r2SCAN meta-GGA gives hexagonal Li₂CdSi (space group P6₃/mmc, #194) a shear modulus of 34 GPa and a Young's modulus of 81 GPa.
GGA-PBE predicts that NaAuS (space group Fddd) has a shear modulus of 9.8 GPa and a Young's modulus of 27 GPa.
r2SCAN meta-GGA predicts that tetragonal YTaO₄ (space group I4₁/amd, #141) has a shear modulus of 45 GPa and a Young's modulus of 122 GPa. As measured, YTaO4 (P2/c) has a Young's modulus of 182 GPa (film, nanoindentation).
r2SCAN meta-GGA gives rhombohedral Ti₂VB₆ (space group R-3m, #166) a shear modulus of 261 GPa and a Young's modulus of 592 GPa.
r2SCAN meta-GGA gives TaCrGe (space group P-62m) a shear modulus of 93 GPa and a Young's modulus of 233 GPa.
GGA-PBE gives rhombohedral CuBe₃ (space group R3m, #160) a shear modulus of 139 GPa and a Young's modulus of 310 GPa.
GGA-PBE predicts that orthorhombic GdPt (space group Pnma, #62) has a shear modulus of 31 GPa and a Young's modulus of 84 GPa.
GGA-PBE gives Mn3IrSi (space group P213) a shear modulus of 73 GPa and a Young's modulus of 187 GPa.
r²SCAN+rVV10 gives BaHgGeSe4 (space group Ama2) a shear modulus of 15 GPa and a Young's modulus of 39 GPa.
r²SCAN+rVV10 predicts that cubic Ru₂ZrSi (space group Fm-3m, #225) has a shear modulus of 116 GPa and a Young's modulus of 300 GPa.
r2SCAN meta-GGA gives GdYH4 (space group P4/mmm) a shear modulus of 55 GPa and a Young's modulus of 134 GPa.
r²SCAN+U predicts that orthorhombic LiMn₁₅O₃₂ (space group Fmmm, #69) has a shear modulus of 104 GPa and a Young's modulus of 268 GPa.
r²SCAN+rVV10 gives tetragonal Bi₂ScO₄Cl (space group P4/mmm, #123) a shear modulus of 47 GPa and a Young's modulus of 120 GPa.
r2SCAN meta-GGA predicts that tetragonal Y₂RuPd₃Si₄ (space group P-4m2, #115) has a shear modulus of 78.2 GPa and a Young's modulus of 200 GPa.
r²SCAN+rVV10 predicts that Rb2TlAuS2 (space group C2) has a shear modulus of 5 GPa and a Young's modulus of 14 GPa.
r2SCAN meta-GGA gives trüstedtite (Ni₃Se₄) a shear modulus of 36 GPa and a Young's modulus of 96 GPa.
r2SCAN meta-GGA predicts that hexagonal Be₅CN₂ (space group P6₃mc, #186) has a shear modulus of 167 GPa and a Young's modulus of 396 GPa.
r2SCAN meta-GGA predicts that NaMgAlF6 (space group Pc) has a shear modulus of 49 GPa and a Young's modulus of 120 GPa.
r²SCAN+rVV10 predicts that KSnF5 (space group P4/mmm) has a shear modulus of 14 GPa and a Young's modulus of 38 GPa.
r²SCAN+rVV10 gives hexagonal CsVI₃ (space group P6₃/mmc, #194) a shear modulus of 7 GPa and a Young's modulus of 19 GPa.
GGA-PBE predicts that hexagonal Y₂ScB₆ (space group P6/mmm, #191) has a shear modulus of 154 GPa and a Young's modulus of 355 GPa.
r2SCAN meta-GGA gives tetragonal Ce₂RhIn₈ (space group P4/mmm, #123) a shear modulus of 40.1 GPa and a Young's modulus of 100 GPa.
r2SCAN meta-GGA predicts that rhombohedral NaCoPt₂O₆ (space group R3, #146) has a shear modulus of 34 GPa and a Young's modulus of 88 GPa.
GGA-PBE gives rhombohedral DyPdPtIn (space group R-3m, #166) a shear modulus of 26 GPa and a Young's modulus of 71 GPa.
r2SCAN meta-GGA predicts that SrNi2Si2 (space group I4/mmm) has a shear modulus of 50 GPa and a Young's modulus of 121 GPa.
r²SCAN+rVV10 predicts that trigonal Cs₃YV₂O₈ (space group P-3m1, #164) has a shear modulus of 22 GPa and a Young's modulus of 58 GPa.
r²SCAN+rVV10 predicts that monoclinic Si₄BiAs₅ (space group Cm, #8) has a shear modulus of 20 GPa and a Young's modulus of 50 GPa.
r2SCAN meta-GGA predicts that TiPtSi (space group Pnma) (no spin) has a shear modulus of 105 GPa and a Young's modulus of 269 GPa.
r²SCAN+rVV10 gives tetragonal KMn₂P₂ (space group I4/mmm, #139) a shear modulus of 28 GPa and a Young's modulus of 66 GPa.
r2SCAN meta-GGA predicts that ZnNiO2 (space group I41/amd) has a shear modulus of 87 GPa and a Young's modulus of 229 GPa.
r²SCAN+U gives monoclinic U₂O₅ (space group C2/m, #12) a shear modulus of 57.1 GPa and a Young's modulus of 155 GPa.
r2SCAN meta-GGA predicts that monoclinic BaZrB₂O₆ (space group C2, #5) has a shear modulus of 81 GPa and a Young's modulus of 207 GPa.